Computed values

Crystal	Symmetry	Functional	Atomic volume [Å3/atom]	experimental value
YRuCdH6	F-43m	r²SCAN	9.4	-
ZnIn2Br4	P42/mcm	r2SCAN+rVV10	31.0	-
La2ZrTe6	P-62m	PBE	30.0	-
NaNiGe	I-42m	r²SCAN	17.2	-
SrPbF6	P42/mcm	r²SCAN	15.5	SrPbF6 (P42/mmc): volume = 15.20 Å³/atom (diffraction)
LiGa2BrCl6	Fdd2	r2SCAN+rVV10	31.7	-
TiNb	Pm-3m	r²SCAN	17.7	-
Mn3CrO8	P2/m	r2SCAN+U	9.3	-
Zr2MoAl3	P63/mmc	r²SCAN	17.9	-
Y2SnSe5	C2/m	r2SCAN+rVV10	24.2	-
Cs3MnBr5	I4/mcm	r2SCAN+U+rVV10	38.4	volume = 39.83 Å³/atom (diffraction)
Ag3VTe4	P-43m	r²SCAN	32.8	-